First-principles data

* rhombohedral Cu-Zn compound Cu6Zn(10-11) slab (space group R-3, #148), film thickness 12.7 Å: vdW-DF3-opt2 (remark: doubtful: it includes the strain energy of another functional's geometry) surface energy 1.93 J/m2
* La2NiCuGe2 (space group P-6m2), Lu substituting for La, 1 in 8: HSE06 hybrid DFT density of states within about 0.4 eV of the Fermi level 0.440 states/eV per atom
* monoclinic ordered In0.5Ga0.25Al0.25P (space group Pm, #6), neutral aluminum-site vacancy (site 2 of 2), vs. pure elements, 32 atoms/cell: DFT (PBEsol) (remark: doubtful: the cell, or its vacuum, may be too small for this result) formation energy 3.61 eV
* HSe2V, neutral hydrogen-site vacancy in a sheet, periodic cell with 48 atoms: DFT-LDA net spin moment of the cell 1 μB, largest spin moment on one atom 0.317 μB
* orthorhombic Sr-Zn-In-Al compound Sr2Zn3InAl4 (space group C222, #21), gallium substituting for zinc (4-fold site), 1 in every 9 substituted: r2SCAN+rVV10 (remark: doubtful: it includes the strain energy of another functional's geometry) substitution energy -0.18 eV
* zincblende GaP, scandium substituting for gallium, 1 in every 16 substituted: DD-r2SCANH calculated widest gap near the Fermi level 2.315 eV, calculated gap between filled and empty levels 2.315 eV [experimental value: undoped GaP (zincblende, F-43m): band gap = 2.25 eV (indirect)]
* monoclinic Ag2HgSe2SnTe2 (space group C2, #5), copper substituting for silver, 1 in every 8 substituted: HISS calculated widest gap near the Fermi level 0.766 eV, calculated gap between filled and empty levels 0.766 eV
* MgLaPt (space group P4/nmm): HSE06 hybrid DFT (remark: doubtful: it includes the strain energy of another functional's geometry) formation energy -0.95 eV/atom
* orthorhombic BaSnRhGe2 (barium tin rhodium germanide) (space group Fmm2, #42): HSE06 hybrid DFT volume 22.7 Å³/atom
* AlB2-type B2Mg: optB86b-vdW (remark: doubtful: it includes the strain energy of another functional's geometry) formation energy -0.18 eV/atom [experimental value: formation enthalpy = -55.66 kJ/mol (calorimetry)]
* monoclinic ordered WS1.5Te0.5 (space group C2/m, #12), 2D form, 1-layer slab: DFT-LDA (remark: doubtful) ionization potential 6.05 eV
* Ti2Ge (space group P4/nmm), (100) surface, 11.0 Å film: r2SCAN meta-GGA mean distance to the nearest neighbour 2.618 Å, distance between the film's outermost nuclei 9.480 Å, shortest distance between two atoms 2.542 Å